DFT results

When CuMo8 [I4/mmm] is calculated with SG4, the cell volume per atom is 15.0 Å3/atom.
We ran HSE06 on NaSrTiNbO6 [F-43m] and found that its cell volume per atom is 12.0 Å3/atom.
When Mn3SiTe4 [I-42m] is calculated with PBEsol (remark: not the ground state), the cell volume per atom is 28.6 Å3/atom.
When Ca2SbH [P4/nmm] is calculated with r²SCAN, the cell volume per atom is 22.9 Å3/atom.
When Y3Rh2PdIn3 [P-62m] is calculated with r²SCAN, the cell volume per atom is 21.3 Å3/atom.
We ran vdW-DF2 on Rh2CoIn [I4/mmm] and found that its cell volume per atom is 16.4 Å3/atom.
When Pb3Mg2Se5 [R-3m] is calculated with PBEsol, the cell volume per atom is 25.1 Å3/atom.
We ran r²SCAN on TaVAl6 [Amm2] and found that its cell volume per atom is 15.1 Å3/atom.
When SrNiCoSn2 [P4/nmm] is calculated with r²SCAN, the cell volume per atom is 20.6 Å3/atom.
When VCrCl4I2 [C2/m] is calculated with r2SCAN+rVV10 (remark: not the ground state), the cell volume per atom is 28.4 Å3/atom.
In experiments on unstrained Ca4TiN4 (P-1), the volume is 15.77 Å³/atom (diffraction). When Ca4TiN4 [P-1] (-3% uniaxial strain along [001]) is calculated with MACE-MPA-0 (machine-learned potential), the cell volume per atom is 15.8 Å3/atom.
In experiments on C2H4N4 (P21/c), the volume is 10.72 Å³/atom (200 K, diffraction). We ran r2SCAN+D3(BJ) on C2H4N4 [P2_1/c] and found that its cell volume per atom is 10.2 Å3/atom.
When AgCuAu3Sn3 [P3m1] ((10-10) in-plane biaxial strain of +1.5%) is calculated with PET-OMat-S (machine-learned potential), the cell volume per atom is 22.1 Å3/atom.
When Hf2Mg2C [R-3m] is calculated with rMS-RPBEl, the cell volume per atom is 20.0 Å3/atom.
In the lab, AsS (P21/c) shows a volume of 24.99 Å³/atom (293 K, diffraction). When AsS [F-43m] is calculated with SCAN+rVV10, the cell volume per atom is 25.2 Å3/atom.
We ran PBEsol on GeSi3C3 [R3m] and found that its cell volume per atom is 12.0 Å3/atom.